DFT results

Mg2Pd3Si (R-3m); r2SCAN; field gradient Vzz (Mg): -0.77 ×10²¹ V/m²; field gradient's asymmetry (Mg): 0.00; quadrupole coupling size (Mg): 3.73 MHz; highest NQR line (Mg): 1.12 MHz; field gradient Vzz (Pd): -10.9 ×10²¹ V/m²; field gradient's asymmetry (Pd): 0.83
Pd₅ScTe (P4/mmm); r2SCAN; interband ε2 (3 eV): 14; interband ε2 (5 eV): 7.2
C₈H₉NO₅S (P-1); r²SCAN+rVV10; volume: 9.4 Å³ per atom; vs observed: volume 10.06 Å³/atom (130 K, diffraction)
UK₅O₅ (C2/m); r²SCAN+U shifted to the HSE06 gap; refractive index at 589 nm (along b): 1.75; refractive index at 589 nm (along a): 1.78; refractive index at 589 nm (perpendicular to the ab plane): 1.80
Bi₃LaS₆ (P2₁/m); r²SCAN+rVV10; electron effective mass: 1.00 electron masses
Al₃Ga₄AuLa₂ (P-4m2); r2SCAN; mean Bader charge (La): 1.45 e; mean Bader charge (Au): -1.21 e; mean Bader charge (Ga): -1.21 e; mean Bader charge (Al): 1.05 e
Ga₅Sr₆N (R-3c); r2SCAN; states at the Fermi level: 0.59 per eV per atom
K₂AuHF₆ (P-1); r2SCAN; electron mass (at 16° from [101]): 35 m_e
Ir₅Y₂B₂ (R-3m); r2SCAN; states at the Fermi level: 0.34 per eV per atom
Ag4Zn8In (Pmm2); r2SCAN; unscreened plasma energy of free electrons: 6.84 eV; least unscreened plasma energy over polarisations: 5.73 eV; lowest plasmon: 10.63 eV; plasmonic quality −ε1/ε2 at 633 nm: 0.81; sunlight absorbed by an opaque piece: 21 %; daylight through a 10 nm film: 19 %
TmPbCsBr₆ (P312); r²SCAN+rVV10 shifted to the HSE06 gap; refractive index at 589 nm (across c): 1.90; refractive index at 589 nm (along c): 1.85
LaIrPF (P4/nmm); r2SCAN; formation energy: -2.29 eV per atom